Simulation summary

[WC] α-MoB2 [P6/mmm]: volume = 8.7 Å³ per atom; vs observed: volume = 8.36 Å³/atom (diffraction)
[DFT-PBEsol] orthorhombic lead hafnium titanium selenide (Pb3HfTi2Se9) [No. 65]: volume = 25.9 Å³ per atom
[DFT-PBEsol] hexagonal titanium arsenide (TiAs) [No. 194]: volume = 17.0 Å³ per atom
[rVV10] trigonal Bi5SbSe2Te7 [No. 156]: volume = 34.4 Å³ per atom
[AM05] trigonal barium zinc selenide (BaZnSe2) [No. 156]: volume = 33.4 Å³ per atom
[GFN1-xTB (tight binding)] monoclinic ordered In0.625Al0.375P0.875As0.125 [No. 8], biaxial ε∥ = -3%, (001) plane: volume = 23.8 Å³ per atom
[PET-OMAD-S (machine-learned potential)] SrPbTi2O6 [I-42m], +1.5% biaxial strain in the (001) plane (remark: doubtful): volume = 12.1 Å³ per atom
[PET-MAD-S 1.6 (machine-learned potential)] monoclinic tantalum niobium oxide (TaNbO5) [No. 6]: volume = 13.8 Å³ per atom
[MACE-MPA-0 (machine-learned potential)] trigonal CoZnOS [No. 156], biaxial ε∥ = -1.2%, (0001) plane: volume = 15.7 Å³ per atom
[PET-MAD-S 1.6 (machine-learned potential)] M'-LuTaO4 [P2/c], +1% uniaxial strain along [010]: volume = 11.9 Å³ per atom; vs observed: unstrained LuTaO4 (P2/c): volume = 11.92 Å³/atom (diffraction)
[DFT-PBEsol] TiSnSi2O8 [Immm]: volume = 9.5 Å³ per atom
[DFT-PBEsol] trigonal WTiCN [No. 164], biaxial ε∥ = -1.5%, (0001) plane: volume = 9.9 Å³ per atom
[DFT-PBE] rhombohedral NiPt intermetallic [No. 166]: volume = 13.6 Å³ per atom
[optB88-vdW] monoclinic indium gallium yttrium nitride (In2GaYN4) [No. 6]: volume = 15.6 Å³ per atom
[PET-OMat-S (machine-learned potential)] InGaAl2N4 [Pm], -1% biaxial strain in the (001) plane: volume = 12.0 Å³ per atom
[SevenNet-l3i5 (machine-learned potential)] cubic lanthanum scandium aluminum oxide (LaScAl2O6) [No. 225]: volume = 10.4 Å³ per atom
[LAK] orthorhombic EuIn2Al2 intermetallic [No. 44]: volume = 25.4 Å³ per atom
[CHGNet 0.3.0 (machine-learned potential)] rhombohedral Al5NP2As2 [No. 160]: volume = 19.5 Å³ per atom
[PBE+D3(BJ)] triclinic As2S3 [No. 2]: volume = 23.6 Å³ per atom; vs observed: volume = 24.42 Å³/atom (diffraction)
[GFN1-xTB (tight binding)] Bi7AsSe4 [P3m1] (remark: doubtful: it relaxed to a cell whose proportions differ from the given one's by over 8%): volume = 27.3 Å³ per atom
[DFT-PBEsol] rhombohedral Cs2PbCl3I3 [No. 160]: volume = 38.8 Å³ per atom
[DFT-PBE] InGa4P5 [Imm2], +4.5% uniaxial strain along [100]: volume = 22.4 Å³ per atom
[DFT-r2SCAN] monoclinic titanium iron sulfide (Ti4FeS8) [No. 12], 2.5 GPa: volume = 16.5 Å³ per atom; vs observed: Ti4FeS8 (C2/m) at ambient pressure: volume = 17.82 Å³/atom (diffraction)
[DFT-PBEsol] MnAuNiIn [P42/mmc]: volume = 15.3 Å³ per atom